Computed values

crystal & symmetry & method & result & measured \\
\hline
ordered Ni$_3$Sn$_{0.5}$Ge$_{0.5}$ & P4/mmm & r²SCAN & states at the Fermi level 0.49 per eV per atom & - \\
BaCuBi & P-6m2 & r2SCAN+rVV10 & volume 30.3 Å³ per atom & BaCuBi (P63/mmc): volume 30.43 Å³/atom (diffraction) \\
Tl$_2$Pb$_2$NpO$_6$ & C2/m & r2SCAN+U & mean Bader basin volume (Tl) 29.8 Å³; mean Bader basin volume (Pb) 23.6 Å³; mean Bader basin volume (Np) 14.2 Å³; mean Bader basin volume (O) 15.3 Å³ & - \\
RbNpF$_6$ & R$\bar{3}$ & r²SCAN & formation energy -3.54 eV per atom & - \\